Computed values

[GGA-PBEsol] B11 TiAg, (1 0 1) face, 5.4 Å film (remark: doubtful): density of states within about 0.2 eV of the Fermi level = 1.092 states/eV per atom
[r²SCAN+SOC] NbV2 (Fd-3m), neutral Nb-on-V antisite, 24-atom cell, Nb-rich: formation energy = 0.29 eV
[r²SCAN+rVV10] Ba3RuPd4Au4 (P2): density of states within about 0.4 eV of the Fermi level = 0.560 states/eV per atom
[LDA] CdI2-type VBr2, sheet, 4 layers (remark: not the ground state): calculated band gap = 0.71 eV
[r²SCAN] Ag2Zn2Sn (P4/mbm): volume = 18.2 Å³/atom
[vdW-DF] CaIn2 (P63/mmc): density of states within about 0.2 eV of the Fermi level = 0.159 states/eV per atom
[r²SCAN+D3(BJ)] VSnSe4 (P2/m): magnetic moment = 0.19 μB/atom
[HSE] rhombohedral Ba2BiTaO6, zirconium on the barium site (ZrBa), 1 in 6: calculated widest gap near the Fermi level = 2.168 eV, calculated gap between filled and empty levels = 1.586 eV [measured: Ba2BiTaO6 (R-3): band gap 3.2 eV (film, 40 nm, optical absorption)]
[HSE] K2LiBO3 (C2), neutral potassium monovacancy (VK) (14-fold site), 28-atom cell: calculated widest gap near the Fermi level = 4.978 eV, calculated gap between filled and empty levels = 0.148 eV, net spin moment of the cell = 1 μB, largest spin moment on one atom = 0.172 μB
[r²SCAN+rVV10] VMo2CrN4 (P-6m2), titanium on the molybdenum site (Ti(Mo)), 1 in 8: substitution energy = -2.40 eV
[r²SCAN] Ba2NiCu (R3m), neutral barium monovacancy (VBa) (site 2 of 2), 28-atom cell, from the pure elements: formation energy = 1.80 eV
[HSE] Sc4Au3Ge (R-3m), (10-10) surface, 5.5 Å film: work function = 3.50 eV
[HSE] Si2C (I-4m2), neutral silicon monovacancy (VSi) (next to 4 C), 54-atom cell: density of states within about 0.4 eV of the Fermi level = 0.135 states/eV per atom
[GGA-PBEsol] rock-salt CeO: density of states within about 0.4 eV of the Fermi level = 2.436 states/eV per atom
[WC] Nb2CN (P3m1), (11-20) face, 7.7 Å film: calculated band gap = 0.00 eV
[GGA-PBEsol] A-type Y2O3, hydrogen on the oxygen site (HO) (6-fold site), 5.56% H (remark: doubtful: the cell isn't fully relaxed): net spin moment of the cell = 0.539 μB, largest spin moment on one atom = 0.036 μB
[PET-MAD-S 1.6 (machine-learned potential)] Sc6Si2C (Fm-3m), (1 1 1) face, 10.0 Å film: surface energy = 1.32 J/m2
[GGA-PBEsol] InAlS2 (C2/m), N substituting for S (2-fold site), 1 in 16: substitution energy = 1.67 eV
[HSE] ZrVMoGa4 (I-4m2): volume = 15.6 Å³/atom
[r²SCAN] Heusler TiPd2Al: density of states within about 0.4 eV of the Fermi level = 0.706 states/eV per atom
[r²SCAN] rhombohedral Sb2Te3 (R-3m), bismuth on the antimony site (BiSb), 1 in 14: calculated widest gap near the Fermi level = 0.312 eV, calculated gap between filled and empty levels = 0.312 eV [measured: undoped Sb2Te3 (R-3m): band gap 0.3 eV (300 K)]
[MACE-MPA-0 (machine-learned potential)] FeGa (R-3m), magnesium on the iron site (MgFe) (site 1 of 3), 1 in 13: substitution energy = 1.30 eV
[vdW-DF-cx] Rb4Al3InGa2 (Imm2) (remark: doubtful: it includes the strain energy of another functional's geometry): energy of mixing from Rb4Al5In and Rb4InGa5 in the Imm2 structure = -20.04 meV/atom
[r²SCAN] LuSc3C3 (Cc): transverse speed of sound in a polycrystal = 3.220 km/s, elastic Debye temperature = 443.3 K